| compound | symmetry | system | functional | volume [Å³/atom] | experimental value |
|---|---|---|---|---|---|
| Ca3NF3 | Pm-3m | - | DFT (PBEsol) | 15.4 | - |
| anatase TiO2 | I41/amd | at 6 GPa | r2SCAN+rVV10 | 11.0 | TiO2 (I41/amd) at ambient pressure: volume = 11.35 Å³/atom (298 K, diffraction) |
| monoclinic SnCoNa₂O₄ | C2/m, #12 | - | PET-OMat-S (machine-learned potential) | 11.8 | - |
| tetragonal TaBiPb₂O₆ | P4/mmm, #123 | at 6 GPa | DFT (r2SCAN) | 14.6 | - |
| tetragonal AlGaN₂ | I4₁/amd, #141 | - | DFT (PBEsol) | 8.9 | - |
| orthorhombic GaInAsSb | Pmm2, #25 | - | PET-OMat-S (machine-learned potential) | 29.9 | - |
| B2 FeCo | - | +2% biaxial strain in the (001) plane | MEAM (force field) | 11.8 | unstrained FeCo (Pm-3m): volume = 11.66 Å³/atom (diffraction) |
| orthorhombic Nb₂TaN₃ | Cmcm, #63 | Cmcm order with 44% unlike pairs | DFT (PBE) | 10.7 | - |